DFT results

Experiment gives YTaO4 (C2/c) a band gap of 5.0 eV (transmittance). fergusonite YTaO$_4$ (C2/c, No. 15) was studied in DD-RSH-CAM, where its calculated band gap equals 6.76 eV.
S substituting for O (site 2 of 5) in TaTi5O12 (C2/m) (1 in 24) was studied in DFT-r2SCAN, where its substitution energy equals 4.71 eV.
A (001)-oriented surface of Tl$_2$CdGeS$_4$ (I-42m, No. 121) (13.0 Å thin film) was studied in DFT (LDA) (remark: doubtful: it includes the strain energy of another functional's geometry), where its surface energy equals 0.99 J/m².
Within DFT-r2SCAN, the (101) surface of ε-Ti2N (P42/mnm) (5.1 Å film) is found to have a density of states within about 0.2 eV of the Fermi level of 0.980 states/eV per atom.